Calculated properties

We ran PBEsol on ScAl₃N₄ (R3m, no. 160) and found that its computed bandgap energy is 2.95 eV.
We ran r2SCAN on Nb₄TaC₅ (I4/m, no. 87) (at the lattice parameters of Hf₄TaC₅) and found that its density of states N(E) averaged over approximately E_F ± 0.2 eV is 0.380 states/eV per atom.
When Ca₈Te₃SeH₈ (C2/m, no. 12) is calculated with AM05, the computed bandgap energy is 1.27 eV.
We ran PET-OMat-S (machine-learned potential) on CeY3Rh4P4 (C2) and found that its volume is 18.9 Å^3/atom.
We ran LDA on SiH8 (I-4m2) and found that its volume is 8.0 Å^3/atom.
We ran r2SCAN on CePtPO (P4/nmm, no. 129) and found that its volume is 16.4 Å^3/atom.
When SbGaS₂Se (Cm, no. 8) is calculated with r2SCAN, the computed minimum direct energy gap is 1.242 eV.
In experiments on WCo3 (P63/mmc), the volume is 11.69 Å³/atom (diffraction). When WCo₃ (R3̄m, no. 166) is calculated with r2SCAN, the volume is 11.4 Å^3/atom.
We ran WC on Fe₂WCSn (P4/mmm, no. 123) (remark: doubtful: it includes the strain energy of another functional's geometry) and found that its ΔH_f is 0.12 eV atom⁻¹.
When Ba2CoZnO2S2 (P3m1) is calculated with CHGNet 0.3.0 (machine-learned potential), the volume is 21.8 Å^3/atom.
We ran r2SCAN on ScPt₂Ga₇ (I4/mmm, no. 139) and found that its ΔH_f is -0.61 eV atom⁻¹.
We ran OFR2 on Pt₂In (P6₃/mmc, no. 194) and found that its volume is 16.7 Å^3/atom.
In the lab, VCo2Sn (Fm-3m) shows a saturation moment per atom of 0.302 μB (L2_1 Heusler). When L21 VCo₂Sn is calculated with PBEsol, the net magnetization is 0.73 μB/atom.
When Sm₆O₆TeS₂ (P3̄1m, no. 162) is calculated with PBEsol, the net magnetization is 2.00 μB/atom.
When Rh₅CoAl₆ (Cmmm, no. 65) is calculated with PBEsol, the volume is 12.8 Å^3/atom.
When Fe2TlTe3 (Cmcm) (spins up-up-down-down) is calculated with HSEsol, the computed bandgap energy is 0.00 eV.
We ran PBEsol on CaYCu₂Ga (Imm2, no. 44) (remark: without LO-TO splitting) and found that its maximum zone-center phonon frequency (no LO-TO splitting) is 210 cm^-1.
We ran PBEsol on Zr₂Ti₂C₃ (C2/m, no. 12) (strained +4.5% in shear between [001] and [010]) and found that its density of states N(E) averaged over approximately E_F ± 0.2 eV is 0.436 states/eV per atom, its strain energy per atom is 12.58 meV/atom and its shear stress component is 6.821 GPa.
When SbCl5 (P21/c) at ambient pressure is measured, the volume is 27.27 Å³/atom (diffraction). We ran r²SCAN+D4 on SbCl₅ (antimony(V) chloride) (P2₁/c, no. 14) (3 GPa) and found that its volume is 23.6 Å^3/atom.
We ran r2SCAN on Hf3Sn (Pm-3n) and found that its ΔH_f is -0.24 eV atom⁻¹.
When Ni₉ZnBi₂ (P4/mmm, no. 123) is calculated with SevenNet-0 (machine-learned potential), the modulus of rigidity (Hill average) is 49.69 GPa, the polycrystalline Young's modulus (Hill) is 133.5 GPa, the elastic constant C11 is 203.7 GPa, the elastic constant C12 is 105.4 GPa, the elastic constant C13 is 117.5 GPa and the elastic constant C33 is 189.0 GPa.
We ran r2SCAN on Mg₂ZnHg₃O₆ (C2/m, no. 12) and found that its ΔH_f is -1.45 eV atom⁻¹.
When Hg₂Be₅S₇ (I4̄m2, no. 119) is calculated with DD-r²SCANH+SOC, the computed minimum direct energy gap is 2.232 eV.
We ran BEEF-vdW on Au₇Cu (I4/mmm, no. 139) and found that its ΔH_f is -0.01 eV atom⁻¹.
We ran PBEsol on VFe₄AlSi₂ (R3m, no. 160) (R3m configuration, 25% heteroatomic pairs) and found that its ΔH_f is -0.57 eV atom⁻¹.
We ran r2SCAN on Mn₄HgO₅ (I4/m, no. 87) (FM spin arrangement) and found that its volume is 11.9 Å^3/atom.
When Cd₂ZnC₁₀N₄O₈H₁₄Cl₄ (P1̄, no. 2) is calculated with LDA, the ΔH_f is -0.82 eV atom⁻¹.
In the lab, Cu2CdGeS4 (Pmn21) shows a = 7.692, b = 6.555, c = 6.299 Å (diffraction, on the paper's own axes) and a density of 4.6067 g/cm³ (orthorhombic, X-ray density). When wurtzite-stannite copper cadmium germanium sulfide (Pmn2₁, no. 31) is calculated with HSE06, the cell parameter a is 7.735 Å, the b lattice parameter is 6.578 Å, the c lattice constant is 6.316 Å, the density is 4.551 g/cc, the nearest-neighbor distance averaged over all atoms is 2.290 Å and the min. S–1NN distance is 2.228 Å.
When GaP0.5As0.5 (alloy, F-43m) is measured, the smallest direct gap is 2.04 eV (polycrystal, 1e+17 carriers per cm³, 300 K, electroreflectance). We ran GW (G0W0 from LDA) on CuAu-ordered Ga2PAs (P-4m2) and found that its computed minimum direct energy gap is 1.576 eV.
When PbMgLa₂O₅ (Immm, no. 71) is calculated with r2SCAN, the volume is 15.2 Å^3/atom.
When V₅RuGe₂ (P4̄m2, no. 115) (-0.8% uniaxial deformation along [100]) is calculated with HSE06, the density of states N(E) averaged over approximately E_F ± 0.2 eV is 0.381 states/eV per atom, the strain energy per atom is 0.902 meV/atom and the longitudinal stress in uniaxial tension (+) or compression (−) is -2.807 GPa.
We ran AM05 on Y₃PSb₂ (P3̄m1, no. 164) and found that its density of states N(E) averaged over approximately E_F ± 0.2 eV is 0.188 states/eV per atom.